First-principles data

At the DD-r2SCANH with spin-orbit coupling level, sulvanite-type Cu3TaSe4 in P-43m shows a calculated energy band gap of 2.60 eV. In the lab, it shows a band gap of 2.43 eV (powder, optical absorption).

At the HSE06 level, dysprosium oxytelluride (Dy2O2Te) in #139 (remark: 4f levels left out) shows a calculated energy band gap of 1.70 eV.

According to HSE06, LiZnBO3 in #8 has a calculated energy band gap of 5.36 eV.

According to r2SCAN, RbPaF6 in #67 has a calculated energy band gap of 4.70 eV.

According to r2SCAN+U, Co2VO5 in C2/c has a calculated energy band gap of 1.64 eV.

At the HSE06 level, Ba2SrWO6 in R3 shows a calculated energy band gap of 4.75 eV.

At the r2SCAN level, Pt4B in Pmma shows a calculated energy band gap of 0.00 eV.

At the an optimally tuned hybrid with spin-orbit coupling level, thorium oxysulfide (ThOS) in #129 shows a calculated energy band gap of 2.25 eV. When it is measured, the band gap is 2.22 eV (single crystal, single-crystal optical absorption).